DFT results

Na4HgP2 (R-3m) / vdW-DF-cx / volume per atom: 26.1 Å^3/atom; vs measured: volume 26.32 Å³/atom (diffraction)
Cr₂MoCu₁₂ (No. 87) / PBEsol / net spin moment: 0.48 μB per atom